In4NPAs2 in Pm, -1.2% uniaxial strain along [010] by GGA-PBE -> volume per atom 25 Å³ per atom
zinc-blende cadmium monosulfide in F-43m, [001] axis strained uniaxially by -1% by r²SCAN -> volume per atom 25 Å³ per atom [expt.: unstrained CdS (F-43m): volume = 24.81 Å³/atom (diffraction)]
LaNaO6Zr2 in Pmm2, at 9 GPa by GGA-PBE -> volume per atom 14 Å³ per atom
Al2O8TaV in Cm by GGA-PBE -> volume per atom 12 Å³ per atom
copper monoxide in P4_2/mmc, (001) in-plane biaxial strain of -0.75% by GGA-PBE -> volume per atom 11 Å³ per atom [expt.: unstrained CuO (C2/c): volume = 10.13 Å³/atom (diffraction)]
Al2Bi2Ga2Se9 in Pbam by GGA-PBEsol -> volume per atom 27 Å³ per atom
aluminium in Im-3m by PET-OMat-S (machine-learned potential) -> volume per atom 17 Å³ per atom [expt.: Al (Fm-3m): volume = 16.60 Å³/atom (diffraction)]
Li2MgSb in P4/mmm by PET-OMAD-S (machine-learned potential) -> volume per atom 19 Å³ per atom